Simulation summary

We ran Stillinger-Weber (force field) on CdHgZnTe3 in P3m1 (+0.8% uniaxial strain along [11-20]) and found that its cell volume per atom is 32.0 Å³/atom.
When BaIn2 in P4/nmm (ε_[110] = -1.5%, uniaxial) is calculated with PBE+D3, the cell volume per atom is 33.8 Å³/atom.
We ran PET-OMat-S (machine-learned potential) on Li5PCl2 in R-3m (under 6 GPa pressure) and found that its cell volume per atom is 15.2 Å³/atom.
When rock-salt AgF in Fm-3m is calculated with SevenNet-0 (machine-learned potential), the cell volume per atom is 15.8 Å³/atom. As measured, it has a volume of 14.89 Å³/atom (diffraction).
We ran MACE-MPA-0 (machine-learned potential) on LiMg6InO8 in P4/mmm (+1.5% biaxial strain parallel to (110)) and found that its cell volume per atom is 10.3 Å³/atom.
When GaAl2BN4 in Pm (under 12 GPa pressure) is calculated with r²SCAN, the cell volume per atom is 9.0 Å³/atom.
We ran GGA-PBE on Ti2Ga in P63/mmc and found that its cell volume per atom is 16.2 Å³/atom. In the lab, it shows a volume of 16.15 Å³/atom (diffraction).
We ran r²SCAN on Pb3HfZr2S9 in P3m1 and found that its cell volume per atom is 25.9 Å³/atom.